First-principles data

| compound | symmetry | case | functional | remark | electron affinity [eV] | expt. |
|---|---|---|---|---|---|---|
| CuInTe2 | I-42d | (110) surface, 6.5 Å film | DFT-LDA | - | 4.72 | - |
| chalcopyrite MgSiAs2(110) surface | No. 122 | thickness t = 8.4 Å | GGA-PBE | - | 4.28 | - |
| PtSSe | No. 11 | 2D form, 3L | PBE+D3(BJ) | - | 4.78 | - |
| alpha-GeSe | No. 62 | 2D form, 2L | SCAN | - | 3.55 | GeSe (Pnma): electron affinity = 4.27 eV (ionisation energy less the band gap) |
| PbSb2O6-type SrSb2O6 | P-31m | (10-11) surface, 14.0 Å film | GGA-PBEsol | - | 4.62 | - |
| Sc2O3(0001) surface | No. 167 | thickness t = 7.2 Å | HSE | - | 2.80 | - |
| Sb4Se5S | No. 31 | 2D form, number of layers: 1 | HSE06@PBE | doubtful | 4.05 | - |
| Sc2InN3(100) surface | No. 12 | thickness t = 9.6 Å | GGA-PBE | - | 3.81 | - |
| InGaSb2(11-20) surface | No. 156 | thickness t = 8.9 Å | PBE+D3 | - | 3.73 | - |
| InI | No. 63 | 2D form, 2L | DFT-LDA | - | 3.39 | - |
| TlAlPAs(11-20) surface | No. 156 | thickness t = 6.2 Å | GGA-PBEsol | - | 4.62 | - |
| NaGeN(11-20) surface | No. 186 | thickness t = 4.7 Å | GGA-PBE | - | 2.09 | - |
| CaWO4(001) surface | No. 88 | thickness t = 5.8 Å | GGA-PBE | - | 3.28 | - |
| Al2CS(11-20) surface | No. 160 | thickness t = 13.8 Å | DFT-LDA | - | 4.02 | - |
| HfO2 | - | (100) film, about 8 Å thick | r²SCAN | - | 2.94 | - |
| Cd2SeTe(11-20) surface | No. 156 | thickness t = 4.5 Å | HSEsol | - | 3.38 | - |
| chalcostibite CuSbS2 | Pnma | (100) surface, 12.0 Å film | r2SCAN+rVV10 | - | 4.82 | CuSbS2 (Pnma): electron affinity = 3.43 eV (XPS) |
| PbSnTe2(110) surface | No. 123 | thickness t = 12.7 Å | LAK | - | 3.35 | - |
| Mo4Se5S3 | Cm | sheet, 1 layer | DFT-LDA | doubtful | 4.30 | - |
| SnSiO4(100) surface | No. 31 | thickness t = 4.4 Å | PBE0@PBE | - | 6.47 | - |
| WMoS4 | No. 51 | 2D form, number of layers: 1 | PBE0@PBE | - | 3.39 | - |
| GeSiO4(100) surface | No. 65 | thickness t = 6.1 Å | GGA-PBE | - | 5.05 | - |
| orthorhombic MgSiN2 | Pna21 | (010) surface, 6.5 Å film | r²SCAN | - | 2.39 | - |
| Sb2Te3 | No. 166 | 2D form, number of layers: 1 | PBE+D3(BJ) | - | 4.13 | - |